First-principles data

When Ca<sub>4</sub>LaTe<sub>5</sub> in I4/mmm is calculated with r2SCAN+rVV10, the theoretical band gap is 0.00 eV.

We ran r2SCAN+U on Mn<sub>3</sub>Cr(PO<sub>4</sub>)<sub>4</sub> in Pm and found that its total magnetic moment per atom is 0.04 Bohr magnetons per atom.

When ordered Mg<sub>0.5</sub>Zn<sub>0.5</sub>Te in P-4m2 is calculated with r2SCAN+rVV10, the atomic volume is 30.7 Å3/atom.

When half-Heusler zirconium nickel tin is calculated with DFT-r2SCAN, the ΔH<sub>f</sub> is -0.75 eV/atom.

When Th<sub>2</sub>TiO<sub>6</sub> in P2<sub>1</sub>2<sub>1</sub>2<sub>1</sub> is calculated with r2SCAN+U, the theoretical lowest direct bandgap is 4.04 eV.

We ran DFT-r2SCAN on the (013) surface of ScTi7Ta8C16 in P-1 and found that its workfunction is 3.68 eV.

We ran DFT-r2SCAN on Tm<sub>3</sub>HfN<sub>4</sub> in Cmmm and found that its shear modulus G is 165 GPa and its Young's modulus of elasticity is 393 GPa.

When a (01-12) slab of Sc<sub>17</sub>VB<sub>36</sub> in R-3m is calculated with DFT-r2SCAN, the E<sub>surf</sub> is 2.46 J m⁻².

We ran r2SCAN+U on ZrVO<sub>4</sub> in P2/c and found that its volumetric mass density is 5.48 g/cm3 and its energy above the lowest-energy combination of other phases is 5 meV atom⁻¹.

We ran DD-r2SCANH with spin-orbit coupling on GeAs<sub>4</sub>Se<sub>8</sub> in F-43m and found that its theoretical band gap is 0.81 eV.

When AgIn<sub>2</sub>AlAs<sub>2</sub>Te<sub>2</sub> in P-4m2 is calculated with r2SCAN+rVV10, the total magnetic moment per atom is 0.00 Bohr magnetons per atom.

We ran DFT-HSE06 on baddeleyite-type NbON in P21/c and found that its theoretical lowest direct bandgap is 2.94 eV, its theoretical band gap with SOC is 2.81 eV, its volumetric mass density is 6.45 g/cm3 and its energy above the lowest-energy combination of other phases is -24 meV atom⁻¹. In the lab, NbON (P21/c) shows a band gap of 2.1 eV (film).

When Ag<sub>2</sub>HgGeTe<sub>2</sub>Se<sub>2</sub> in C2 is calculated with r2SCAN+rVV10, the theoretical band gap is 0.20 eV.

When TaRhGa in P-62m is calculated with DFT-r2SCAN, the atomic volume is 15.2 Å3/atom.

When interstitial H in TiVC in I-42d is calculated with DFT-r2SCAN, the binding energy of an extra hydrogen atom to the host lattice is 0.56 eV, the relaxation volume of one H interstitial is 0.8 Å3 and the change in the cell's net magnetic moment due to a single hydrogen interstitial is 0.00 μ_B.

When Ce<sub>2</sub>ZnBi<sub>4</sub> in P-4m2 is calculated with r2SCAN+rVV10, the volumetric mass density is 9.49 g/cm3, the energy above the lowest-energy combination of other phases is -16 meV atom⁻¹, the cohesive energy per atom is 3.62 eV/atom and the density of states at the Fermi energy is 0.41 per eV per atom.